Calculated properties

Task: estimate the DFT-PBE result for a sheet of In3GaTe4 (+4.5% biaxial strain in its plane).
Answer: ionization potential (IP) 5.27 eV

Task: estimate the GW (G0W0@PBE) result for tetragonal gallium aluminum phosphide Ga2AlP3 in I-4m2.
Answer: calculated E_gap 2.25 eV

Task: estimate the DFT (r2SCAN) result for calcite-type CdCO3.
Answer: lowest zone-centre optic mode frequency (negative when imaginary) 89.82 cm⁻¹, ⟨ε_∞⟩ 3.129, direction-averaged n(0) 1.769 and refractive index difference n_e − n_o -0.221
In the lab, it shows a refractive index of 1.605 (at 589 nm, along c, tabulated mineral optical data).

Task: estimate the DFT-PBEsol result for tetragonal lithium lanthanum zinc germanide LiLaZn4Ge4 in P4mm (uniaxial strain ε = +1.5% along [110]).
Answer: mean density of states in a window of roughly ±0.2 eV centred on E_F 0.192 states/eV per atom, strain energy 0.313 meV atom⁻¹ and applied uniaxial stress (σ > 0 for tension) 0.852 GPa

Q: What does PBE0 give for tetragonal gold bismuth zirconium oxide AuBiZr2O6 in P4/mmm (P = 6 GPa)?
A: The calculated E_gap is 1.52 eV.

Task: estimate the DFT-PBE result for trigonal gold aluminum selenide AuAlSe2 in P3m1 (remark: doubtful).
Answer: atomic volume 26.6 A^3/atom

Q: What does DFT-PBE give for rhombohedral lithium tantalum vanadium oxide Li2TaVO6 in R3?
A: The density ρ is 5.236 g cm⁻³, the average nearest-neighbor distance is 1.874 angstrom, the a is 5.106 angstrom, the lattice parameter c is 14.40 angstrom and the ⟨d_NN⟩ (V site, 6-fold coordination) is 1.932 angstrom.

Q: What does DFT-PBE give for Ge3Si7 in Cm (+1.5% shear strain between [001] and [010])?
A: The calculated E_gap is 0.49 eV.
Experiment gives Si0.70Ge0.30 (alloy, amorphous) an optical gap of 1.5 eV (film, hydrogenated amorphous alloy).

Task: estimate the DFT-PBEsol result for orthorhombic titanium copper gallium boride Ti3Cu3Ga2B in Amm2.
Answer: enthalpy of formation -0.20 eV per atom

Q: What does PET-OMat-S (machine-learned potential) give for CdCrMnO4 in C2/c?
A: The lowest zone-centre optic mode frequency (negative when imaginary) is 117.4 cm⁻¹.

Q: What does DFT-PBE give for Pb2SSe in Pmm2 (+0.5% uniaxial strain along [010])?
A: The distance from S to its farthest first-shell neighbor is 3.221 angstrom and the average transverse strain is -0.055 %.

Q: What does PBE+D3(BJ) give for trigonal MoWS3Se in P3m1 (-3% equibiaxial strain in (0001))?
A: The calculated min. direct gap is 1.717 eV.

Task: estimate the DFT-PBEsol result for cubic calcium tantalum oxide CaTaO3 in Pm-3m.
Answer: atomic volume 12.7 A^3/atom

Q: What does revPBE give for rhombohedral silver gold oxide AgAu3O2 in R-3m?
A: The CBM effective mass is 0.92 m₀.

Task: estimate the PET-OMat-S (machine-learned potential) result for tetragonal cobalt platinum silicide Co3Pt2Si10 in I4/mmm.
Answer: lowest zone-centre optic mode frequency (negative when imaginary) 55.91 cm⁻¹

Q: What does HSE06@PBE give for monoclinic ordered GeSe0.75Te0.25 in Pm (-1.2% equibiaxial strain in (001))?
A: The calculated min. direct gap is 1.134 eV.

Task: estimate the DFT (LDA) result for Mn2AlGa2 in Cmmm (remark: doubtful: it includes the strain energy of another functional's geometry).
Answer: enthalpy of formation 0.04 eV per atom

Q: What does DFT (r2SCAN) give for rhombohedral cadmium titanium tin oxide Cd2TiSnO6 in R3?
A: The a is 5.387 angstrom, the lattice parameter c is 14.96 angstrom, the density ρ is 6.458 g cm⁻³, the average nearest-neighbor distance is 2.029 angstrom, the d_min(Sn–first shell) is 2.034 angstrom and the distance from Sn to its farthest first-shell neighbor is 2.124 angstrom.

Task: estimate the DFT-PBEsol result for cubic TiHfBiKO6 in F-43m (remark: without LO-TO splitting).
Answer: ω_max(Γ) 861 cm⁻¹

Q: What does GFN1-xTB (tight binding) give for GeSi4C5 in I-4m2 (+2.4% uniaxial strain along [110], other dimensions held)?
A: The calculated min. direct gap is 2.244 eV.

Q: What does DFT-PBEsol give for hexagonal gallium niobium carbide GaNbC2 in P63mc (+3% equibiaxial strain in (11-20))?
A: The calculated min. direct gap is 0.722 eV.

Q: What does DFT (r2SCAN) give for an atomically thin sheet of titanium zirconium selenide Ti2ZrSe6?
A: The DOS at E_F is 0.212 states/eV per atom.

Task: estimate the DFT (r2SCAN) result for monoclinic Ge2SiC in Cm.
Answer: enthalpy of formation 0.45 eV per atom

Task: estimate the MS2 result for orthorhombic tantalum niobium selenide TaNbSe5 in Pmn21 (remark: doubtful: it includes the strain energy of another functional's geometry).
Answer: enthalpy of formation -0.41 eV per atom